Simulation summary

Within BEEF-vdW, Hg3Zn4Te7 [Cm, monoclinic] is found to have a calculated bandgap energy of 0.24 eV. Within DFT-r2SCAN, GaAlNSb [Pm, monoclinic] is found to have a calculated bandgap energy of 0.00 eV. Ga3AsBi2 [P4/mmm] was studied in DFT-HSE06, where its calculated bandgap energy equals 0.00 eV. Within DFT-r2SCAN, Zr4Ir7Ge6 [Im-3m, cubic] (in the Zr4Co7Ge6 lattice) is found to have a calculated bandgap energy of 0.00 eV. TaAu3 [Pm-3m, cubic] was studied in DFT-r2SCAN, where its calculated bandgap energy equals 0.00 eV. In the lab, Co2MnGa (Fm-3m) shows a band gap of 0 eV (a metal, no gap). Within DFT-r2SCAN, Co2MnGa [P4/mmm, tetragonal] (P4/mmm ordered phase, 33% dissimilar pairs) is found to have a calculated bandgap energy of 0.00 eV. Ga3AlSe3S [P3m1] (at 3 GPa) was studied in r2SCAN+D3(BJ), where its calculated bandgap energy equals 1.13 eV. Within DFT-HSE06, In3N2Sb [P31m, trigonal] (uniaxially strained by +2% along [0001]) is found to have a calculated bandgap energy of 0.00 eV. Within DFT (LDA), C20H10N2 [P-1, triclinic] is found to have a calculated bandgap energy of 0.88 eV. Within vdW-DF2, Ta7Fe [I4/mmm] is found to have a calculated bandgap energy of 0.00 eV. Rb2CaMgSb2 [P-4m2, tetragonal] (uniaxially strained by -1% along [001]) was studied in SCAN0, where its calculated bandgap energy equals 2.67 eV. Within HSE06+D3, AuNCO [Cmcm, orthorhombic] (pressurized to 8 GPa) is found to have a calculated bandgap energy of 1.51 eV. Within PBEsol+DMFT, MnIr3Pd [Imm2, orthorhombic] (in the MnCo3Pd lattice) is found to have a calculated bandgap energy of 0.00 eV. Zr2WTe6 [C2/m, monoclinic] was studied in DFT-HSE06, where its calculated bandgap energy equals 0.00 eV. P4SO6 [P21/c] (at 1 GPa) was studied in HSE06+D3(BJ), where its calculated bandgap energy equals 4.30 eV. ScNbZr2Ti4As4 [Amm2, orthorhombic] was studied in DFT-HSE06, where its calculated bandgap energy equals 0.00 eV. Within DFT-r2SCAN, TiNi6Zn [P-6m2] is found to have a calculated bandgap energy of 0.00 eV. Within DFT-HSE06, Zn7HgSe7Te [P3m1, trigonal] is found to have a calculated bandgap energy of 1.11 eV. TlAlPAs [Pmm2, orthorhombic] was studied in GW (G0W0 from HSE06), where its calculated bandgap energy equals 0.81 eV. Within DFT-HSE06, Mg4Pd3In [P4/mmm, tetragonal] is found to have a calculated bandgap energy of 0.00 eV. MgNa2SnS4 [I-4, tetragonal] (in the MgNa2SnSe4 lattice) was studied in DFT (LDA), where its calculated bandgap energy equals 2.03 eV. Au2CoSn [Fm-3m, cubic] was studied in HSEsol (remark: not the ground state), where its calculated bandgap energy equals 0.00 eV. Within BEEF-vdW, Cu4Zn2SiGeS8 [C2, monoclinic] is found to have a calculated bandgap energy of 1.12 eV. Within DFT-HSE06, Cu2InGaS4 [I-42m, tetragonal] (pressurized to 4.5 GPa) is found to have a calculated bandgap energy of 1.70 eV.